First-principles data

Hf$_{3}$ScTi$_{4}$P$_{4}$ in I4mm, No. 107 was studied in r2SCAN+SOC, where its cell volume per atom equals 16.1 Å³ per atom.
Within GGA-PBEsol, ordered Mg$_{0.75}$Cd$_{0.25}$O in Pmmm, No. 47 (-0.75% [100] uniaxial strain) is found to have a cell volume per atom of 10.4 Å³ per atom.
Within GGA-PBEsol, TlScF$_{6}$ in R$\bar{3}$, No. 148 (remark: doubtful: two programs disagree under PBEsol) is found to have a cell volume per atom of 16.3 Å³ per atom.
Within r2SCANh, Al$_{3}$B$_{2}$As$_{5}$ in R3m, No. 160 is found to have a cell volume per atom of 19.1 Å³ per atom.
ScBiO3 in Cc (+3% biaxial strain in the (001) plane) was studied in HSE, where its cell volume per atom equals 14.4 Å³ per atom. In experiments on unstrained ScBiO3 (C2), the volume is 13.73 Å³/atom (diffraction).
Within GGA-PBEsol, ordered Ta$_{0.5}$Nb$_{0.5}$CoSi in P$\bar{4}$m2, No. 115 is found to have a cell volume per atom of 14.4 Å³ per atom.
LaLuY$_{2}$O$_{6}$ in Pm, No. 6 was studied in GGA-PBEsol, where its cell volume per atom equals 13.7 Å³ per atom.
Li$_{2}$RbPSeS$_{3}$ in Cm, No. 8 was studied in GGA-PBEsol, where its cell volume per atom equals 22.6 Å³ per atom.
Within r²SCAN, InAu$_{2}$Sb in Pmmm, No. 47 is found to have a cell volume per atom of 23.0 Å³ per atom.
Within r²SCAN, Ba$_{4}$RhAsCl$_{2}$ in P2/m, No. 10 is found to have a cell volume per atom of 35.1 Å³ per atom.
Within AM05, CdY$_{2}$Ag in Fm$\bar{3}$m, No. 225 is found to have a cell volume per atom of 24.1 Å³ per atom.
Hg$_{3}$Be$_{3}$Se$_{4}$Te$_{2}$ in P3m1, No. 156 was studied in r2SCAN+SOC, where its cell volume per atom equals 24.7 Å³ per atom.
Within GGA-PBEsol, Ti$_{2}$Sn in P6$_{3}$/mmc, No. 194 (-3% (0001) biaxial strain) is found to have a cell volume per atom of 16.8 Å³ per atom. Experimentally, unstrained Ti2Sn (P63/mmc) has a volume of 17.81 Å³/atom (diffraction).
Within HSE, SnGe4 in R3m (+1.6% uniaxial strain along [0001]) is found to have a cell volume per atom of 25.6 Å³ per atom.
Ti$_{4}$In in Immm, No. 71 was studied in HSE, where its cell volume per atom equals 18.0 Å³ per atom.
Within SCAN, MgS$_{2}$ in Pa$\bar{3}$, No. 205 is found to have a cell volume per atom of 18.8 Å³ per atom.
La$_{4}$TeSe$_{3}$Cl$_{4}$ in Fmm2, No. 42 was studied in rVV10, where its cell volume per atom equals 32.6 Å³ per atom.
ZrRhPdAu in Pmmm, No. 47 (-1.6% [010] uniaxial strain) was studied in r2SCAN+SOC, where its cell volume per atom equals 16.2 Å³ per atom.
AgInGa$_{4}$Te$_{4}$Se$_{4}$ in P$\bar{4}$2m, No. 111 was studied in DFT-LDA, where its cell volume per atom equals 27.4 Å³ per atom.
Within r²SCAN, LaY2In3 in P4/mmm is found to have a cell volume per atom of 27.9 Å³ per atom.
Within GGA-PBEsol, Fe$_{2}$AlSi$_{2}$ in P$\bar{3}$m1, No. 164 is found to have a cell volume per atom of 12.2 Å³ per atom.
Within MS2, Ge$_{2}$Si in P$\bar{3}$m1, No. 164 (-0.75% (0001) biaxial strain) is found to have a cell volume per atom of 21.6 Å³ per atom.
Within rMS-RPBEl, HfPtPdCu in I-4m2 (+2.4% biaxial strain in the (001) plane) is found to have a cell volume per atom of 15.5 Å³ per atom.
Within r²SCAN, WRu in Pmma is found to have a cell volume per atom of 14.8 Å³ per atom.